{"compound": "Mg3As2", "space_group": "I4_1/acd", "system": "temperature: 300", "method": "r²SCAN+rVV10", "phonon thermal conductivity κph in the direction where it is highest, from the Boltzmann equation with r2SCAN at room temperature [W/(m K)]": 3.41, "κL (avg., isotopically pure, 300 K, r2SCAN-BTE) [W/(m K)]": 3.22, "τ_4ph⁻¹/τ_tot⁻¹ for heat-carrying modes (r2SCAN-BTE, T = 300 K) [%]": 4.4, "thermal-conductivity-weighted median phonon mean free path at room temperature from r2SCAN BTE calculations [nm]": 121.4, "a-axis lattice thermal conductivity at room temperature (r2SCAN, phonon BTE) [W/(m K)]": 3.41, "r2SCAN lattice thermal conductivity κL in the b direction at room temperature from the phonon Boltzmann equation [W/(m K)]": 3.41}
{"compound": "CaLa2Ga4As4O2", "space_group": "P-3m1", "system": "temperature: 300", "method": "r2SCAN", "phonon thermal conductivity κph in the direction where it is highest, from the Boltzmann equation with r2SCAN at room temperature [W/(m K)]": 8.51, "κL (avg., isotopically pure, 300 K, r2SCAN-BTE) [W/(m K)]": 7.26, "τ_4ph⁻¹/τ_tot⁻¹ for heat-carrying modes (r2SCAN-BTE, T = 300 K) [%]": 4.8, "thermal-conductivity-weighted median phonon mean free path at room temperature from r2SCAN BTE calculations [nm]": 38.0, "a-axis lattice thermal conductivity at room temperature (r2SCAN, phonon BTE) [W/(m K)]": 8.51, "r2SCAN lattice thermal conductivity κL in the b direction at room temperature from the phonon Boltzmann equation [W/(m K)]": 8.51}
{"compound": "NaAcO2", "space_group": "P21/c", "system": "temperature: 300", "method": "r²SCAN+rVV10", "phonon thermal conductivity κph in the direction where it is highest, from the Boltzmann equation with r2SCAN at room temperature [W/(m K)]": 2.35, "κL (avg., isotopically pure, 300 K, r2SCAN-BTE) [W/(m K)]": 1.97, "τ_4ph⁻¹/τ_tot⁻¹ for heat-carrying modes (r2SCAN-BTE, T = 300 K) [%]": 11.0, "thermal-conductivity-weighted median phonon mean free path at room temperature from r2SCAN BTE calculations [nm]": 19.2, "a-axis lattice thermal conductivity at room temperature (r2SCAN, phonon BTE) [W/(m K)]": 2.13, "r2SCAN lattice thermal conductivity κL in the b direction at room temperature from the phonon Boltzmann equation [W/(m K)]": 1.61}
{"compound": "beta-Y2Si2O7", "space_group": "C2/m", "system": "temperature: 300", "method": "r2SCAN", "phonon thermal conductivity κph in the direction where it is highest, from the Boltzmann equation with r2SCAN at room temperature [W/(m K)]": 10.75, "κL (avg., isotopically pure, 300 K, r2SCAN-BTE) [W/(m K)]": 8.31, "τ_4ph⁻¹/τ_tot⁻¹ for heat-carrying modes (r2SCAN-BTE, T = 300 K) [%]": 16.4, "thermal-conductivity-weighted median phonon mean free path at room temperature from r2SCAN BTE calculations [nm]": 33.8, "a-axis lattice thermal conductivity at room temperature (r2SCAN, phonon BTE) [W/(m K)]": 10.70, "r2SCAN lattice thermal conductivity κL in the b direction at room temperature from the phonon Boltzmann equation [W/(m K)]": 5.96, "measured": "thermal conductivity 6.3 W/(m K) (polycrystal, 295 K, steady-state thermoreflectance)"}
{"compound": "CdZnSb2", "space_group": "P2_12_12_1", "system": "temperature: 300", "method": "r²SCAN+rVV10", "phonon thermal conductivity κph in the direction where it is highest, from the Boltzmann equation with r2SCAN at room temperature [W/(m K)]": 1.23, "κL (avg., isotopically pure, 300 K, r2SCAN-BTE) [W/(m K)]": 1.13, "τ_4ph⁻¹/τ_tot⁻¹ for heat-carrying modes (r2SCAN-BTE, T = 300 K) [%]": 11.0, "thermal-conductivity-weighted median phonon mean free path at room temperature from r2SCAN BTE calculations [nm]": 76.9, "a-axis lattice thermal conductivity at room temperature (r2SCAN, phonon BTE) [W/(m K)]": 0.98, "r2SCAN lattice thermal conductivity κL in the b direction at room temperature from the phonon Boltzmann equation [W/(m K)]": 1.16}
{"compound": "PtHfO4", "space_group": "P2/m", "method": "r2SCAN", "phonon thermal conductivity κph in the direction where it is highest, from the Boltzmann equation with r2SCAN at room temperature [W/(m K)]": 34.95, "phonon thermal conductivity divided by linear expansion coefficient at room temperature from r2SCAN [MW/m]": 6.66}
{"compound": "CaAs2O6", "space_group": "P-31m", "system": "temperature: 300", "method": "r2SCAN", "phonon thermal conductivity κph in the direction where it is highest, from the Boltzmann equation with r2SCAN at room temperature [W/(m K)]": 21.70, "κL (avg., isotopically pure, 300 K, r2SCAN-BTE) [W/(m K)]": 17.21, "τ_4ph⁻¹/τ_tot⁻¹ for heat-carrying modes (r2SCAN-BTE, T = 300 K) [%]": 3.6, "thermal-conductivity-weighted median phonon mean free path at room temperature from r2SCAN BTE calculations [nm]": 34.5, "a-axis lattice thermal conductivity at room temperature (r2SCAN, phonon BTE) [W/(m K)]": 21.70, "r2SCAN lattice thermal conductivity κL in the b direction at room temperature from the phonon Boltzmann equation [W/(m K)]": 21.70}
{"compound": "AlSbO4", "space_group": "Cmmm", "system": "temperature: 300", "method": "r2SCAN", "phonon thermal conductivity κph in the direction where it is highest, from the Boltzmann equation with r2SCAN at room temperature [W/(m K)]": 58.40, "κL (avg., isotopically pure, 300 K, r2SCAN-BTE) [W/(m K)]": 44.40, "τ_4ph⁻¹/τ_tot⁻¹ for heat-carrying modes (r2SCAN-BTE, T = 300 K) [%]": 2.5, "thermal-conductivity-weighted median phonon mean free path at room temperature from r2SCAN BTE calculations [nm]": 72.5, "a-axis lattice thermal conductivity at room temperature (r2SCAN, phonon BTE) [W/(m K)]": 27.71, "r2SCAN lattice thermal conductivity κL in the b direction at room temperature from the phonon Boltzmann equation [W/(m K)]": 45.66}
{"compound": "Bi3Al5O12", "space_group": "Ia-3d", "method": "r2SCAN", "phonon thermal conductivity κph in the direction where it is highest, from the Boltzmann equation with r2SCAN at room temperature [W/(m K)]": 2.19}
{"compound": "Cs3SrBiZrTe3", "space_group": "P2_1/c", "system": "temperature: 300", "method": "r2SCAN", "phonon thermal conductivity κph in the direction where it is highest, from the Boltzmann equation with r2SCAN at room temperature [W/(m K)]": 0.20, "κL (avg., isotopically pure, 300 K, r2SCAN-BTE) [W/(m K)]": 0.19, "τ_4ph⁻¹/τ_tot⁻¹ for heat-carrying modes (r2SCAN-BTE, T = 300 K) [%]": 17.6, "thermal-conductivity-weighted median phonon mean free path at room temperature from r2SCAN BTE calculations [nm]": 3.2, "a-axis lattice thermal conductivity at room temperature (r2SCAN, phonon BTE) [W/(m K)]": 0.19, "r2SCAN lattice thermal conductivity κL in the b direction at room temperature from the phonon Boltzmann equation [W/(m K)]": 0.20}
{"compound": "BSF", "space_group": "P6_3mc", "system": "temperature: 300, grain: 20", "method": "r²SCAN+rVV10", "phonon thermal conductivity κph in the direction where it is highest, from the Boltzmann equation with r2SCAN at room temperature [W/(m K)]": 25.03, "κL (avg., isotopically pure, 300 K, r2SCAN-BTE) [W/(m K)]": 17.49, "τ_4ph⁻¹/τ_tot⁻¹ for heat-carrying modes (r2SCAN-BTE, T = 300 K) [%]": 22.6, "thermal-conductivity-weighted median phonon mean free path at room temperature from r2SCAN BTE calculations [nm]": 30.0, "a-axis lattice thermal conductivity at room temperature (r2SCAN, phonon BTE) [W/(m K)]": 25.03, "r2SCAN lattice thermal conductivity κL in the b direction at room temperature from the phonon Boltzmann equation [W/(m K)]": 25.03}
{"compound": "Zn5Te4S", "space_group": "Imm2", "method": "r²SCAN+rVV10", "phonon thermal conductivity κph in the direction where it is highest, from the Boltzmann equation with r2SCAN at room temperature [W/(m K)]": 10.12}
{"compound": "ZnIn2SnN4", "space_group": "Pmn2_1", "system": "temperature: 300, grain: 20", "method": "r²SCAN+rVV10", "phonon thermal conductivity κph in the direction where it is highest, from the Boltzmann equation with r2SCAN at room temperature [W/(m K)]": 49.23, "κL (avg., isotopically pure, 300 K, r2SCAN-BTE) [W/(m K)]": 51.61, "τ_4ph⁻¹/τ_tot⁻¹ for heat-carrying modes (r2SCAN-BTE, T = 300 K) [%]": 6.4, "thermal-conductivity-weighted median phonon mean free path at room temperature from r2SCAN BTE calculations [nm]": 205.2, "a-axis lattice thermal conductivity at room temperature (r2SCAN, phonon BTE) [W/(m K)]": 46.15, "r2SCAN lattice thermal conductivity κL in the b direction at room temperature from the phonon Boltzmann equation [W/(m K)]": 46.65}
{"compound": "ZnBeS2", "space_group": "R3m", "system": "temperature: 300", "method": "r2SCAN", "phonon thermal conductivity κph in the direction where it is highest, from the Boltzmann equation with r2SCAN at room temperature [W/(m K)]": 28.13, "κL (avg., isotopically pure, 300 K, r2SCAN-BTE) [W/(m K)]": 28.29, "τ_4ph⁻¹/τ_tot⁻¹ for heat-carrying modes (r2SCAN-BTE, T = 300 K) [%]": 7.0, "thermal-conductivity-weighted median phonon mean free path at room temperature from r2SCAN BTE calculations [nm]": 141.3, "a-axis lattice thermal conductivity at room temperature (r2SCAN, phonon BTE) [W/(m K)]": 28.13, "r2SCAN lattice thermal conductivity κL in the b direction at room temperature from the phonon Boltzmann equation [W/(m K)]": 28.13}
{"compound": "YSi8O", "space_group": "R-3m", "system": "temperature: 300", "method": "r2SCAN", "phonon thermal conductivity κph in the direction where it is highest, from the Boltzmann equation with r2SCAN at room temperature [W/(m K)]": 40.16, "κL (avg., isotopically pure, 300 K, r2SCAN-BTE) [W/(m K)]": 32.67, "τ_4ph⁻¹/τ_tot⁻¹ for heat-carrying modes (r2SCAN-BTE, T = 300 K) [%]": 5.1, "thermal-conductivity-weighted median phonon mean free path at room temperature from r2SCAN BTE calculations [nm]": 66.0, "a-axis lattice thermal conductivity at room temperature (r2SCAN, phonon BTE) [W/(m K)]": 40.16, "r2SCAN lattice thermal conductivity κL in the b direction at room temperature from the phonon Boltzmann equation [W/(m K)]": 40.16}
{"compound": "MgZr(BO3)2", "space_group": "R-3", "system": "temperature: 300", "method": "r2SCAN", "phonon thermal conductivity κph in the direction where it is highest, from the Boltzmann equation with r2SCAN at room temperature [W/(m K)]": 9.72, "κL (avg., isotopically pure, 300 K, r2SCAN-BTE) [W/(m K)]": 9.31, "τ_4ph⁻¹/τ_tot⁻¹ for heat-carrying modes (r2SCAN-BTE, T = 300 K) [%]": 4.0, "thermal-conductivity-weighted median phonon mean free path at room temperature from r2SCAN BTE calculations [nm]": 29.9, "a-axis lattice thermal conductivity at room temperature (r2SCAN, phonon BTE) [W/(m K)]": 9.72, "r2SCAN lattice thermal conductivity κL in the b direction at room temperature from the phonon Boltzmann equation [W/(m K)]": 9.72}